At the PBEsol+SOC level, CoPdSr2Si2 [P-4m2, No. 115] shows a density of states within about 0.2 eV of the Fermi level of 0.637 states/eV per atom, a largest spin moment on one atom of 0.413 μB and a largest orbital moment on one atom, in size of 0.021 μB.
At the PET-OMat-S (machine-learned potential) level, InTlPt4Hf4Sb2 [I-4, No. 82] shows a volume of 21.7 Å³/atom.
At the LC-ωPBE level, orthorhombic silicon disulfide shows a theoretical band gap of 9.18 eV.
At the r2SCAN meta-GGA level, AlB2 [P6/mmm] (+2% uniaxial strain along [11-20]) (remark: doubtful: the k-mesh, or the interpolation on it, may be too coarse) shows a lattice constant c of 3.269 Å, a shortest distance from Al to its first shell of neighbours of 2.374 Å and a mean transverse strain of -0.128 %. Experimentally, unstrained AlB2 (P6/mmm) has a = 3.006, c = 3.254 Å (295 K, powder XRD).
At the MACE-MPA-0 (machine-learned potential) level, CuMn4Hf5 [P4/mmm, No. 123] shows a volume of 16.2 Å³/atom.
According to PET-OMat-S (machine-learned potential), AlCrTiC [P-3m1, No. 164] has an elastic constant C44 of 119.1 GPa, a Poisson's ratio (Hill average) of 0.195, a longitudinal speed of sound in a polycrystal of 7.903 km/s, a transverse speed of sound in a polycrystal of 4.866 km/s and an elastic Debye temperature of 688.1 K.
According to MACE-MPA-0 (machine-learned potential), NiPtTi2Ge2 [R3m, No. 160] has an energy of formation of -0.72 eV/atom.
According to PET-OMat-S (machine-learned potential), CoAgCs2Cl6 [P-3m1, No. 164] (lattice fixed to that of Rb2AgCoCl6) has an elastic constant C44 of 0.34 GPa and a Poisson's ratio (Hill average) of 0.372.